r2SCAN meta-GGA run on potassium manganese mercury chloride (K₂MnHgCl₆) (No. 2), Cl-site I (site 2 of 3), 1 in every 18 substituted (remark: not the ground state) finished: calculated widest gap near the Fermi level = 1.273 eV, calculated gap between filled and empty levels = 1.273 eV
r2SCAN meta-GGA run on potassium silver carbonate (KAgCO₃) (No. 54), C-site Ge, x_Ge = 12.5% finished: calculated widest gap near the Fermi level = 2.470 eV, calculated gap between filled and empty levels = 2.470 eV
HISS run on SiO2 (P1), neutral B interstitial, 24-atom cell finished: calculated widest gap near the Fermi level = 3.743 eV, calculated gap between filled and empty levels = 3.505 eV, net spin moment of the cell = 1 μB, largest spin moment on one atom = 0.172 μB [measured: undoped SiO2 (phase not stated): band gap = 9.0 eV (indirect)]
DFT (PBEsol) run on ScAuOSe (No. 4), Au-site Cd (6-fold site), 1 in every 8 substituted finished: calculated widest gap near the Fermi level = 0.274 eV, calculated gap between filled and empty levels = 0.000 eV
HSE06 hybrid DFT run on zinc blende beryllium oxide, O-site Cl, 1 in every 27 substituted finished: calculated widest gap near the Fermi level = 8.175 eV, calculated gap between filled and empty levels = 0.000 eV [measured: undoped BeO (P63mc): band gap = 10.6 eV]
rSCAN run on MgCd2HgS4 (P3m1), neutral Mg vacancy, 32-atom cell (remark: doubtful: the moment doesn't fit the electron count, so bands are partly filled on this k-mesh) finished: calculated widest gap near the Fermi level = 1.082 eV, calculated gap between filled and empty levels = 0.000 eV
DD-PBE0 run on lithium peroxide (LiO) (No. 136), Li-site Na, 1 in every 16 substituted finished: calculated widest gap near the Fermi level = 7.963 eV, calculated gap between filled and empty levels = 7.963 eV [measured: undoped LiO (P63/mmc): optical gap = 3.0 eV (powder, 295 K, UV/Vis diffuse reflectance)]
HSE06 hybrid DFT run on Sr₂Zn₂Sb₂O (No. 194), neutral Sr antisite on the Zn site, 42-atom host supercell finished: calculated widest gap near the Fermi level = 1.056 eV, calculated gap between filled and empty levels = 1.056 eV
HSE06 hybrid DFT run on InGa₃P₃As (No. 8), P-site Sb (site 2 of 4), 1 in every 12 substituted finished: calculated widest gap near the Fermi level = 1.599 eV, calculated gap between filled and empty levels = 1.599 eV
HISS run on monoclinic lithium hexafluorovanadate(III), neutral Li vacancy (site 5 of 5), 60-atom host supercell (remark: doubtful) finished: calculated widest gap near the Fermi level = 1.178 eV
HSE06 hybrid DFT run on Cd2Zn5S5Te2 (R3m), neutral S vacancy (site 5 of 5), 42-atom cell finished: calculated widest gap near the Fermi level = 1.522 eV, calculated gap between filled and empty levels = 1.522 eV
DFT (PBEsol) run on ferroelectric LiNbO3 (R3c) finished: calculated widest gap near the Fermi level = 3.486 eV, calculated gap between filled and empty levels = 3.486 eV [measured: optical gap = 3.78 eV (ferroelectric, direct, optical absorption)]